First-principles data

AuPdSnBi [P3m1]
functional: MACE-MPA-0 (machine-learned potential)
V/N: 23.5 Å³ per atom

wurtzite boron monophosphide [P6_3mc, hexagonal]
functional: PBE
V/N: 11.7 Å³ per atom
measured: BP (F-43m): volume = 11.77 Å³/atom (diffraction)

ordered Zr0.5Ti0.5O2 [I-4m2, tetragonal]
functional: PET-MAD-S 1.6 (machine-learned potential)
V/N: 12.9 Å³ per atom

tetragonal rutile stannic oxide, initial structure: Imma
functional: rigid-ion Morse (force field)
V/N: 12.0 Å³ per atom
measured: volume = 11.92 Å³/atom (diffraction)

Ag3Co3Sn2 [Pm, monoclinic]
functional: PBEsol
V/N: 15.2 Å³ per atom

B2 PdAl [Pm-3m], at 10 GPa
functional: MEAM (force field)
V/N: 12.5 Å³ per atom

PdAuAg2 [Pmm2], -3% biaxial strain in the (001) plane
functional: PET-MAD-S 1.6 (machine-learned potential)
V/N: 16.4 Å³ per atom

hexagonal Co2Ge [P63/mmc], at 10 GPa
functional: rev-vdW-DF2
V/N: 11.0 Å³ per atom